[PBEsol] zinc-blende GaSb [F-43m], +1.2% shear strain between [001] and [110] (remark: without LO-TO splitting): highest zone-center phonon frequency = 220 cm⁻¹ [measured: GaSb (F-43m): highest zone-centre phonon 226 cm⁻¹ (by Raman scattering, on a bulk sample)]
[r²SCAN] Hg1 Se2 Te2 Zn3 [#160], ε = +2% along [11̄00], all other strain components zero (remark: without LO-TO splitting): highest zone-center phonon frequency = 216 cm⁻¹
[r²SCAN] Al1 B2 In1 N4 [#121] (remark: without LO-TO splitting): highest zone-center phonon frequency = 903 cm⁻¹
[r²SCAN] Ag2LiInBr2Cl4 [P1], on the lattice of Na2LiInBr2Cl4 (remark: without LO-TO splitting): highest zone-center phonon frequency = 248 cm⁻¹
[r²SCAN] nickel monosilicide [#59], sheared by +3.38% between the [001] and [010] axes (remark: without LO-TO splitting): highest zone-center phonon frequency = 424 cm⁻¹ [measured: NiSi (Pnma): highest zone-centre phonon 398 cm⁻¹ (film, Raman scattering at room temperature)]
[r²SCAN] Ni2SiO4 [Fd-3m], +1.6% biaxial strain in the (110) plane (remark: without LO-TO splitting): highest zone-center phonon frequency = 818 cm⁻¹ [measured: unstrained Ni2SiO4 (Fd-3m): highest zone-centre phonon 848 cm⁻¹ (Raman)]
[GFN1-xTB (tight binding)] WSi5C6 [P3m1] (remark: without LO-TO splitting): highest zone-center phonon frequency = 785 cm⁻¹
[PBEsol] Ca1 Cd1 F2 H2 O2 [#6] (remark: without LO-TO splitting): highest zone-center phonon frequency = 3367 cm⁻¹
[HSE06] Bi1 O6 Pb1 Pt1 [#149], +1.2% biaxial strain parallel to (0001) (remark: without LO-TO splitting): highest zone-center phonon frequency = 578 cm⁻¹
[PBEsol] Ti2Co2Al [Immm] (remark: without LO-TO splitting): highest zone-center phonon frequency = 402 cm⁻¹
[r²SCAN] aluminium niobate [#65] (remark: without LO-TO splitting): highest zone-center phonon frequency = 839 cm⁻¹
[r²SCAN+D3(BJ)] Hf1 Nb1 S6 Sn1 [#146] (remark: without LO-TO splitting): highest zone-center phonon frequency = 347 cm⁻¹